According to PET-OMat-S (machine-learned potential), Co3Ag (space group Pmmm) (+1.5% biaxial strain in the (001) plane) has an energy relative to the unstrained cell of 4.022 meV/atom and a mean in-plane stress, positive in tension of 3.389 GPa.
According to PBE, Zn2ScAl3O8 (space group R-3m) has an electron effective mass of 0.35 m_e.
According to LDA, an isolated sheet of ZrSn3S8 (-2.4% biaxial strain in its plane) has a computed smallest direct gap of 1.152 eV.
At the LDA level, KMgSb (space group P4/nmm) (-4.5% biaxial strain in the (110) plane, other dimensions held) shows a hole mass (harmonic mean over directions) of 0.483 m_e, an energy relative to the unstrained cell of 30.51 meV/atom and a mean in-plane stress, positive in tension of -4.081 GPa.
According to SevenNet-0 (machine-learned potential), PdNiSi2 (space group Pmn21) (-3% uniaxial strain along [010]) (remark: doubtful: it relaxed to a cell whose proportions differ from the given one's by over 8%) has an energy relative to the unstrained cell of 3.501 meV/atom and a uniaxial stress, positive in tension of -2.681 GPa.
At the SevenNet-0 (machine-learned potential) level, LaLuCO (space group R3m) (+3% uniaxial strain along [0001]) shows a volume of 17 Å³/atom.
According to PBE, TiV4Si3 (space group I4/mcm) has a lattice constant a of 9.540 Å, a lattice constant c of 4.719 Å, a density of 5.195 g/cm³, a mean distance to the nearest neighbour of 2.467 Å, a shortest distance from Ti to its first shell of neighbours of 2.360 Å and a longest distance from Ti to its first shell of neighbours of 2.582 Å.
At the HSE06 level, ScAlN2 (space group P4/mmm) (+3% shear strain between [100] and [001]) shows a computed band gap of 1.7 eV.
According to PBE+D3(BJ), InGa4P2Sb3 (space group R3m) (+0.75% biaxial strain in the (0001) plane) has a density of states within about 0.2 eV of the Fermi level of 0.032 states/eV per atom.
According to PET-OMat-S (machine-learned potential), SnWO5 (space group Pm) (+0.5% biaxial strain in the (001) plane) has a volume of 14 Å³/atom.
According to HSE06, Mo2SSe3 (space group P-3m1) has a computed band gap of 0.9 eV.
According to PBE, Cs4HgCdTe2 (space group R-3m) (+2% biaxial strain in the (0001) plane) has a strain normal to the (0001) plane of -0.857 %.
At the rSCAN level, HfSnO4 (space group Cmmm) shows a computed smallest direct gap of 3.036 eV.
According to Stillinger-Weber (force field), Hg3Zn3SSe5 (space group P3m1) has a bulk modulus of 63 GPa.
According to PBEsol, Ge4C (space group I-4m2) has a density of states within about 0.2 eV of the Fermi level of 0.082 states/eV per atom.
According to PBEsol, an isolated sheet of GeSb2Te4 has a computed smallest direct gap of 0.513 eV.
At the PBEsol level, MgCdZnO3 (space group Cm) (+1% uniaxial strain along [001]) shows a computed band gap of 0.8 eV.
According to PBEsol, Fe5CoPtNi (space group P4/mmm) has a magnetic moment of 1.9 μB/atom.
At the PBE level, HfVO4 (space group Pmc21) shows a magnetic moment of 0.2 μB/atom.
At the vdW-DF level, CuFeP (space group P-62m) (at 4 GPa) shows a density of states within about 0.2 eV of the Fermi level of 0.496 states/eV per atom, a spin polarisation near the Fermi level of 10.33 % and a largest spin moment on one atom of 1.913 μB.
According to PBE, wurtzite AlP (space group P63mc) has a volume of 21 Å³/atom.
At the PBE level, TiN shows a volume of 10 Å³/atom. In experiments on TiN (Fm-3m), the volume is 9.49 Å³/atom (diffraction).
At the HSE06@PBE level, Mg2Zn2SeTe3 (space group Fmm2) (-1% uniaxial strain along [100]) shows a computed band gap of 2.3 eV.
At the r²SCAN level, a sheet of Al2SeS (on the lattice of Ga2SeS) shows an ionization potential of 6.2 eV.